Compound & Symmetry & Case & Theory & Remark & Result & lab value \\
\hline
Rb₃TaSe₂Po₂ & Fmm2, #42 & - & DFT-PBEsol & - & me* 0.90 m₀ & - \\
TiCo₂In & Fm3̄m, #225 & - & DFT (r2SCAN) & doubtful & mass per unit volume 8.411 g/cm³; mean nearest-neighbour distance 2.620 Å; unit-cell parameter a 6.051 Å; ⟨dNN⟩ (Ti site, 8-fold coordination) 2.620 Å & - \\
YRuCoB₂ & I4̄m2, #119 & - & DFT (r2SCAN) & - & average volume per atom 13.1 Å^3/atom & - \\
Cu₂Br₃Cl & Pm, #6 & constrained to the Ag₂Br₃Cl lattice & r2SCAN+D3(BJ) & - & magnetic moment 0.33 μ_B/atom & - \\
Cd₂Hg₄Se₃S₃ & P1, #1 & - & TM & - & average volume per atom 27.3 Å^3/atom & - \\
Nb₂RuZn & P4/mmm, #123 & - & DFT (LDA) & - & average volume per atom 15.3 Å^3/atom & - \\
Sc₂Ti₂O₇ & C2/m, #12 & - & rigid-ion Morse (force field) & - & average volume per atom 13.2 Å^3/atom & - \\
V₂PdCuS₄ & P3̄m1, #164 & - & DFT (r2SCAN) & - & DOS within ~0.2 eV of EF 0.401 states/eV per atom & - \\
Ruddlesden-Popper barium orthostannate & - & - & optB88-vdW & - & average volume per atom 17.2 Å^3/atom & volume 16.17 Å³/atom (diffraction) \\
β-bismuth(III) arsenate & - & - & SevenNet-l3i5 (machine-learned potential) & - & average volume per atom 13.1 Å^3/atom & volume 12.58 Å³/atom (diffraction) \\
TiV₃C₄ & Pm3̄m, #221 & - & DFT (r2SCAN) & - & heat of formation -0.69 eV per atom & - \\
CaSiAs₂ & I4̄2d, #122 & - & DFT-PBEsol & doubtful & low-frequency dielectric constant 24.9 & - \\
Au₃Cu₅ & Cmmm, #65 & - & DFT (LDA) & - & average volume per atom 13.2 Å^3/atom & - \\
SrAs₂SeS₃ & P1, #1 & - & DFT-PBEsol & doubtful: it relaxed to a cell whose proportions differ from the given one's by over 8% & average high-frequency dielectric constant 8.211; direction-averaged n(0) 2.865 & - \\
In₂Te₂BrI & Cm, #8 & - & HSE06+D3 & - & calculated energy gap 2.05 eV & - \\
MgHfPtZn & F4̄3m, #216 & - & PBEsol+SOC & - & lowest zone-center optical phonon frequency (negative if imaginary) 97.36 cm^-1 & - \\